Calculated properties

formula	symmetry	system	functional	calculated electronic band gap [eV]	measured
FeSbAs	Pmn21	-	DFT-PBE	0.00	-
(010) TiWAl6 surface	C2/m	9.5 Å film	DFT-PBE	0.00	-
zinc blende AlN	-	-	PBEsol0	5.17	band gap = 5.4 eV (zincblende, 0 K)
In2GaPAs2	P3m1	-	DFT-HSE06	0.71	-
GaAl2As3	I-4m2	(100) surface, 8.1 Å film	DFT-PBE	1.14	-
W2SSe3	C2/m	-	optB88-vdW	0.97	-
ordered K0.5Na0.5Ta0.5Nb0.5O3	F-43m	-	HSE06@PBE	3.73	-
Janus SnSSe	P3m1	2D sheet, 2 layers	HSE06@PBE	1.45	SnSSe (alloy, P-3m1): band gap = 1.59 eV (nanostructure, diffuse reflectance)
(110) ordered PbS0.5Se0.5 surface	P4/mmm	6.0 Å film	HSEsol	1.81	bulk PbS0.5Se0.5 (alloy, Fm-3m): band gap = 0.33 eV (300 K)
ordered Hf0.5Zr0.125Ti0.375S2	P-3m1	-	PBE+D3(BJ)	0.20	-
(010) Ga2AlAs3 surface	Imm2	18.1 Å film	HSE06@PBE	1.47	-
Bi2Te3	R-3m	-	DFT (LDA)	0.15	band gap = 0.13 eV (tetradymite-type, 300 K)